## AgZnGaS3 (#8)
r²SCAN+rVV10 results
formation energy: -0.72 eV per atom

## CoNi7Si8 (#2), (110)-oriented surface, non-spin-polarized
DFT-PBEsol results
γ_surf: 2.19 J m⁻²

## Li4Mn3Cl10 (#12)
r²SCAN+U+rVV10 results
Wulff-averaged surface energy: 0.31 J m⁻²
area fraction of the dominant facet family in the Wulff shape: 30 %
flatness of the equilibrium crystal shape: 1.36
elongation of the Wulff shape: 1.049
equilibrium crystal shape (ECS) sphericity Ψ: 0.88
E_f of a 5 nm nanoparticle: -1.781 eV per atom

## Y3C (#12)
optB86b-vdW results
theoretical density: 4.65 g/cm³
energy relative to the most stable decomposition products: 46 meV per atom
density of states at the Fermi energy: 1.44 per eV per atom

## Cr3RhN (Pm-3m), (310) surface
DFT-r2SCAN results
WF: 3.99 eV

## La2Pd3Au4 (#63), (001)-oriented surface
DFT-r2SCAN results
WF: 4.25 eV

## FeTaO4 (#109), (100)-oriented surface
DFT-r2SCAN results
E_vac − E_VBM: 7.20 eV

## Be15WS16 (#217)
DFT-r2SCAN results
theoretical density: 2.90 g/cm³
energy relative to the most stable decomposition products: 151 meV per atom
E_coh per atom: 4.54 eV per atom

## 3C-SiC (#216), non-spin-polarized
DFT-r2SCAN results
average volume per atom: 10.3 Å³/atom
experiment: SiC (F-43m): volume = 10.35 Å³/atom (diffraction)

## K2ZnSiTe4 (#121), (100)-oriented surface
r²SCAN+rVV10 results
γ_surf: 0.33 J m⁻²

## VMoB2 (Amm2)
DFT-r2SCAN results
shear modulus: 225 GPa
modulus of elasticity: 542 GPa

## FeCo2Al8 (#71)
r²SCAN, from the Fermi surface results
mean intraband plasma frequency: 2.79 eV